tetragonal ordered InAlAs₀.₅P₂.₅ (I-4m2, No. 119); HISS+SOC; calculated band gap 0.00 eV
Zr3S3Se2Te (P3m1); HSE06+D3(BJ); calculated band gap 0.00 eV
rhombohedral Mn-Ir-Sn compound MnIr₂Sn₄ (R-3m, No. 166); HSE12s (remark: not the ground state; doubtful: it relaxed to a cell whose proportions differ from the given one's by over 8%); volume 20.0 Å³/atom
orthorhombic C₇H₉N (Fdd2, No. 43), under an applied pressure of 1 GPa; r2SCAN+rVV10; volume 8.3 Å³/atom; vs experiment: C7H9N (Fdd2) at ambient pressure: volume 9.48 Å³/atom (120 K, diffraction)
rhombohedral magnesium copper phosphide (MgCu₄P₂) (R-3m, No. 166), uniaxial strain ∥ [11-20]: -1%; DFT (r2SCAN); volume 13.6 Å³/atom
Ni2CuSn (P4/mmm); hybrid DFT (HSE06); formation energy -0.13 eV/atom
monoclinic manganese nickel silicide (MnNiSi) (Cm, No. 8); DFT (PBEsol); volume 10.9 Å³/atom
hexagonal LuSeH (P-6m2, No. 187); BEEF-vdW; median energy of the optical transitions 5.160 eV